With DFT (r2SCAN), we obtain for La2AgAu2Al5 in Ibam a mass density of 7.26 g/cm3, an E_compound − E_competing phases of -9 meV per atom, a cohesive energy (E_coh) of 4.24 eV atom⁻¹ and a total density of states (TDOS) at E_F of 0.43 per eV per atom.
With DFT (r2SCAN), we obtain for GdPd2Si in Pnma a volume per atom of 17.8 Å³/atom.
With DFT (r2SCAN), we obtain for NiB in I41/amd a mass density of 7.30 g/cm3, an E_compound − E_competing phases of 20 meV per atom, a cohesive energy (E_coh) of 5.65 eV atom⁻¹ and a total density of states (TDOS) at E_F of 0.62 per eV per atom. In the lab, NiB (CrB type, Cmcm) shows a density of 7.13 g/cm³.
With DFT (r2SCAN), we obtain for TbNiAl in #189 a mass density of 7.53 g/cm3, an E_compound − E_competing phases of 6 meV per atom and a total density of states (TDOS) at E_F of 0.77 per eV per atom.
With PBEsol+DMFT at 600 K, we obtain for Li2MnCrO4 in #2 (double counting: following, kelvin: 600) a share of the density of states projected onto magnetic ions at the poorer edge of that gap of 47 %.
Calculations on bismuth orthoborate in #160 with hybrid DFT (HSE06) yield a calculated band gap E_g of 4.25 eV.
Calculations on NaCaGaN2 in #46 with r²SCAN+rVV10 yield a volume per atom of 13.9 Å³/atom.
Calculations on RbNaIrO4 in #8 with DFT (r2SCAN) yield a calculated band gap E_g of 0.51 eV.
With DFT (r2SCAN), we obtain for orthorhombic calcium zirconium trioxide a compression modulus of 163 GPa. Experiment gives it a bulk modulus of 154 GPa (high-pressure diffraction).
Calculations on ScZr3As4 in P4/mmm with DFT (r2SCAN) yield a net spin moment of 0.00 μB/atom.
With r²SCAN+rVV10, we obtain for TcOF2 in Cmc21 a net spin moment of 0.00 μB/atom.
Calculations on Nb2NiC2 in I4/mmm with DFT (r2SCAN) yield a G of 156 GPa and an elastic modulus of 389 GPa.
Calculations on 2H-LiNbSe2 in #194 with r²SCAN+rVV10 yield an E_form of -1.22 eV atom⁻¹.
With PBE+U, we obtain for FeRhO3 in #194 a net spin moment of 0.00 μB/atom.
Calculations on CaBiF6 in #148 with DFT (r2SCAN) yield a mass density of 4.25 g/cm3 and a cohesive energy (E_coh) of 4.12 eV atom⁻¹.
Calculations on Eu3HF5 in #44 with hybrid DFT (HSE06) yield an electronic band gap at the HSE06 level of 2.91 eV.
Calculations on ordered Hf0.5Zr0.5Si2 in #119 with DFT (r2SCAN) yield an E_form of -0.61 eV atom⁻¹.
With hybrid DFT (HSE06), we obtain for Li2ZnTiO4 in #129 a calculated band gap E_g of 2.95 eV.
With hybrid DFT (HSE06), we obtain for Sr2CoGa2O7 in P-421m a max. atomic moment of 3.12 Bohr magnetons and a spontaneous magnetization of 0.00 T.
Calculations on BaGeTeO6 in #149 with HSEsol yield a calculated smallest direct gap of 5.41 eV, a mass density of 5.60 g/cm3 and an E_compound − E_competing phases of -56 meV per atom.
Calculations on NiMnVO5 in #15 with DFT (r2SCAN) yield an E_form of -2.06 eV atom⁻¹.
Calculations on BaCaAu2Ge2 in P-3m1 with PET-OMat, quasi-harmonic to first order (on a structure that the potential relaxed and DFT didn't) yield an orientationally averaged coefficient of linear thermal expansion α at 300 K from a machine-learned interatomic potential of 16.4 ppm/°C, a Grüneisen parameter γ at 300 K (MLIP) of 1.56, a linear thermal expansion coefficient along the a axis at 300 K from a machine-learning potential of 9.7 ppm/°C, an α_b (300 K, MLIP) of 9.7 ppm/°C and a thermal expansion coefficient along the c axis at 300 K from a machine-learned potential of 30.0 ppm/°C.
Calculations on CaAuSb in F-43m with hybrid DFT (HSE06) yield a volume per atom of 25.8 Å³/atom. Experiment gives CaAuSb (P63/mmc) a volume of 23.85 Å³/atom (diffraction).
With DFT (PBEsol), we obtain for KTlAg2Se2 in P21/m a calculated band gap E_g of 0.45 eV.